| crystal | space group | system | experimental value | method | remark | result |
|---|---|---|---|---|---|---|
| LaSc₂NC₂ | P-3m1 | - | - | HSE06 | without LO-TO splitting | highest Γ-point phonon frequency 533 1/cm |
| Cs₃SbTe₃ | R3m | - | - | PBEsol | without LO-TO splitting | highest Γ-point phonon frequency 166 1/cm |
| T′-La2CuO4 | I4/mmm | +2% biaxial strain in the (001) plane | - | LDA | - | N(E) within ~0.2 eV of EF 0.273 states/eV per atom |
| LaPd3Au2 | P6/mmm | on the lattice of SrPd3Au2 | - | HSE06 | - | calculated band-gap energy 0.00 eV |
| Nb4AsP3 | C2 | - | - | PBEsol+DMFT | - | largest lasting magnetic moment of any d shell in the paramagnetic regime 0.065 μB; maximum short-time (τ = 0) d-shell moment 1.719 μB |
| MgGeN2 | I-42d | at 3 GPa | MgGeN2 (Pna21): band gap = 4.28 eV (film, optical transmittance) | RS-DDH | - | calculated minimum direct band gap 4.399 eV |
| cubic ScN | - | +4.5% uniaxial strain along [111] | - | WC | - | N(E) within ~0.2 eV of EF 0.030 states/eV per atom; elastic strain energy 28.10 meV per atom; uniaxial stress (tension positive) 18.18 GPa |
| K₄CdBi₂ | R-3m | - | - | PBEsol | - | atomic volume 45.7 Å³/atom |
| AuGaTe₂ | I-42d | - | - | rSCAN | - | calculated band-gap energy 0.00 eV |
| SrCaCd₂ | Fm-3m | on the lattice of SrCaAg2 | - | r2SCAN | - | electron-phonon resistivity at 300 K 15.5 μΩ·cm |
| WMoO₆ | R3m | - | - | AM05 | - | elastic stiffness constant C33 207.8 GPa; elastic stiffness constant C44 27.47 GPa; Poisson's ratio (Hill) 0.380; longitudinal sound speed in the polycrystalline material 5.836 km/s; S-wave velocity of the polycrystalline material 2.566 km/s; elastic-constant Debye temperature TD 357.7 K |
| antiperovskite Mg₃NAs | Pm-3m | - | - | LDA | - | atomic volume 14.6 Å³/atom |
| ZrHf₃C₄ | Cmmm | - | - | PBEsol | - | electron-phonon resistivity at 300 K 14.8 μΩ·cm |
| TaVMoRu | P4mm | +1.5% biaxial strain in the (100) plane | - | r2SCAN | - | N(E) within ~0.2 eV of EF 0.399 states/eV per atom; mean carrier speed at the Fermi energy 3.794 10⁵ m/s; elastic strain energy 10.66 meV per atom; average in-plane stress (σxx + σyy)/2 (tensile > 0) 7.315 GPa |
| InGa3N4 | R3m | - | - | PET-OMat-S (machine-learned potential) | - | ΔHf -0.32 eV atom⁻¹ |
| Pd | Fm-3m | - | - | PBEsol+DMFT | - | largest lasting magnetic moment of any d shell in the paramagnetic regime 0.131 μB; maximum short-time (τ = 0) d-shell moment 0.735 μB; quasiparticle mass renormalization 1.287 |